compound & space group & system & functional & remark & result & experiment \\
\hline
trigonal Se & P3$_{2}$21 & - & r2SCAN meta-GGA & doubtful: it relaxed to a cell whose proportions differ from the given one's by over 8% & theoretical E$_{g}$ (direct) 1.520 eV & smallest direct gap 1.95 eV (at an unstated temperature) \\
Nb2Ge3C5 & R3m & - & AM05 & doubtful: it includes the strain energy of another functional's geometry & formation enthalpy 0.43 eV per atom & - \\
HfZrWC & P$\bar{6}$m2 & -2% strain applied along the [0001] axis & r2SCAN meta-GGA & - & DOS within ~0.2 eV of E$_{F}$ 0.787 states/eV per atom; ΔE vs. the undeformed cell 5.315 meV per atom; uniaxial tensile stress (negative in compression) -5.176 GPa & - \\
tetragonal BiOBr & P4/nmm & biaxial ε$_{∥}$ = +1.6%, (001) plane & PBE+D3(BJ) & - & lowest optical phonon frequency at Γ (imaginary shown as negative) 53.22 cm-1; ε$_{∞}$ (isotropic average) 6.940; orientationally averaged refractive index in the long-wavelength limit 2.634; birefringence (n$_{e}$ − n$_{o}$) -0.370 & BiOBr (layered BiOBr, P4/nmm): refractive index 2.2 (nanostructure, at 1550 nm, in the basal plane, spectral ellipsometry) \\
ordered Al$_{0.75}$In$_{0.25}$N & Pm$\bar{3}$m & under an applied pressure of 6 GPa & DFT-LDA & - & m$_{e}$* 0.36 m_e & - \\
Pt2SSeTe2 & Pm & -1% biaxial strain in the (001) plane & rev-vdW-DF2 & - & longest S bond length in the first coordination shell 2.503 Å; lattice strain Δd/d$_{0}$ of the (001) planes 0.729 % & - \\
MoReS3Se & P3m1 & +3.6% biaxial strain in the (0001) plane & PBE+D3(BJ) & - & a 3.286 Å; length of lattice vector c 23.83 Å; ρ 6.816 g/cm³; average nearest-neighbour interatomic distance 2.429 Å; minimum first-shell coordination distance d$_{min}$ of S 2.380 Å; longest S bond length in the first coordination shell 2.430 Å & - \\
ordered GaAs$_{0.2}$Sb$_{0.8}$ & Imm2 & - & DFT (PBE) & - & formation enthalpy -0.18 eV per atom & - \\
RuCo3 & C2/m & - & r2SCAN meta-GGA & - & theoretical bandgap 0.00 eV & - \\
Mg$_{2}$Ag$_{3}$Zn & R$\bar{3}$m & - & DFT (PBE) & - & lowest optical phonon frequency at Γ (imaginary shown as negative) -34.33 cm-1 & - \\
Ti2CrPt & Fm-3m & - & PET-OMat-S (machine-learned potential) & - & speed of sound (longitudinal, polycrystalline) 5.402 km/s; transverse wave speed c$_{T}$ in a polycrystalline solid 2.781 km/s; Debye temperature Θ$_{D}$ from the average sound velocity 378.0 K & - \\
Fe$_{6}$CoNi & Amm2 & - & revPBE & - & DOS within ~0.2 eV of E$_{F}$ 0.954 states/eV per atom; spin polarisation near the Fermi level -35.87 %; maximum local spin moment 2.575 μB & - \\
A15 V$_{3}$Sn & Pm$\bar{3}$n & - & r2SCAN meta-GGA & - & ρ 7.482 g/cm³; average nearest-neighbour interatomic distance 2.543 Å; a 4.940 Å; mean Sn-site bond distance (CN = 12) 2.761 Å & a = 4.96 Å (beta-W type, polycrystal, X-ray diffraction) \\
brannerite-type ZnV$_{2}$O$_{6}$ & - & biaxial ε$_{∥}$ = -2.4%, (001) plane & r2SCAN meta-GGA & - & cell volume per atom 10.9 A^3/atom & unstrained ZnV2O6 (C2): volume 11.07 Å³/atom (diffraction) \\
GaSe & - & two-dimensional crystal & PBE+D3 & - & VBM depth below vacuum 5.81 eV & - \\
SnSi$_{2}$O$_{6}$ & C2 & - & DFT (PBE) & - & minimum first-shell coordination distance d$_{min}$ of Sn 1.952 Å; longest Sn bond length in the first coordination shell 1.953 Å & - \\